Calculated properties

As measured, Ba (Im-3m) has a volume of 63.44 Å³/atom (300 K, diffraction). At the GGA-PBEsol level, hcp elemental barium in P6₃/mmc, no. 194 shows a volume per atom of 57.9 A^3/atom. According to r2SCAN meta-GGA, tetragonal Ag1 Al2 Ti1 in P4/mmm, no. 123 has a volume per atom of 16.1 A^3/atom. According to PET-OMAD-S (machine-learned potential), MAX-phase Ti₂AlN (ε_biax = -1.2% in the (0001) plane) has a volume per atom of 12.6 A^3/atom. At the GGA-PBEsol level, rhombohedral Al1 In1 O3 in R3m, no. 160 (ε_biax = -1.5% in the (0001) plane) shows a volume per atom of 10.7 A^3/atom. When unstrained Ca (Fm-3m) is measured, the volume is 43.63 Å³/atom (299 K, diffraction). According to MEAM (force field), fcc Ca in Fm-3m (-4.5% biaxial strain in the (001) plane) has a volume per atom of 41.8 A^3/atom. At the PET-MAD-S 1.6 (machine-learned potential) level, cubic Ga4 N1 P3 in P4̄3m, no. 215 shows a volume per atom of 17.7 A^3/atom. Experimentally, TiB2 (P6/mmm) at ambient pressure has a volume of 8.59 Å³/atom (diffraction). At the GGA-PBEsol level, hexagonal titanium diboride (4.5 GPa) shows a volume per atom of 8.2 A^3/atom. Measurements on ZnSe (F-43m) find a volume of 22.76 Å³/atom (diffraction). According to SevenNet-0 (machine-learned potential), zinc-blende ZnSe in F-43m has a volume per atom of 23.6 A^3/atom. Experiment gives unstrained BeSO4 (I-4) a volume of 11.59 Å³/atom (diffraction). According to GGA-PBEsol, tetragonal BeSO₄ (anhydrous beryllium sulfate) in I4̄, no. 82 (ε_biax = +1.2% in the (001) plane) has a volume per atom of 12.0 A^3/atom. In the lab, unstrained TiPd3 (Pm-3m) shows a volume of 13.94 Å³/atom (diffraction). At the MEAM (force field) level, L12 TiPd₃ (uniaxial strain ∥ [001]: -1.6%) shows a volume per atom of 14.9 A^3/atom. According to r2SCAN meta-GGA, TaMo2 in I4/mmm has a volume per atom of 16.3 A^3/atom. At the GGA-PBEsol level, hexagonal N4 Ta3 V1 in P6̄m2, no. 187 shows a volume per atom of 10.1 A^3/atom. According to RPBE, TaWSi4 in P4/mmm has a volume per atom of 14.4 A^3/atom. Measurements on unstrained SnO2 (P42/mnm) find a volume of 11.91 Å³/atom (diffraction). At the rigid-ion Morse (force field) level, cassiterite (tin(IV) oxide) (ε_biax = +4.5% in the (001) plane) shows a volume per atom of 12.8 A^3/atom. At the MACE-MPA-0 (machine-learned potential) level, tetragonal C1 N1 Nb1 Ti1 in P4/mmm, no. 123 shows a volume per atom of 10.5 A^3/atom. When LiZnN (F-43m) is measured, the volume is 9.67 Å³/atom (diffraction). According to r2SCAN meta-GGA, half-Heusler lithium zinc nitride has a volume per atom of 9.6 A^3/atom.